Simulation summary

crystal, space group, system, functional, volume [Å³/atom], measured
B2 MgAu, -, -, SevenNet-l3i5 (machine-learned potential), 18.1, volume 17.31 Å³/atom (diffraction)
NaAsSe2, Cm, -, PET-OMAD-S (machine-learned potential), 24.1, "NaAsSe2 (Pc): volume 25.47 Å³/atom (100 K, diffraction)"
Li3PS4, I-42m, -, PET-OMAD-S (machine-learned potential), 19.1, -
ZrTiCl2F2, P-3m1, 2 + 2 superlattice, LDA, 20.0, -
wurtzite GaSb, P63mc, -, PET-OMat-S (machine-learned potential), 30.0, -
Sn2SeS, Pmc21, 1 + 1 superlattice, LDA, 24.7, -
Si3Ge3Sn2, Pm, 1 + 1 superlattice, PBEsol, 24.4, -
Mg2AuAgZnCd, P3m1, 2 + 2 superlattice, MACE-MPA-0 (machine-learned potential), 18.8, -
MgCdTe2, P-4m2, -, PET-MAD-S 1.6+D3(BJ) (machine-learned potential), 33.7, -
SiGe, I-4m2, 3 + 3 superlattice, Tersoff (force field), 21.3, -
AlGaP2, P-4m2, 3 + 3 superlattice, PET-MAD-S 1.6 (machine-learned potential), 20.4, -
NaLiTa2O6, R3, -, MACE-MPA-0+D3(BJ) (machine-learned potential), 11.4, -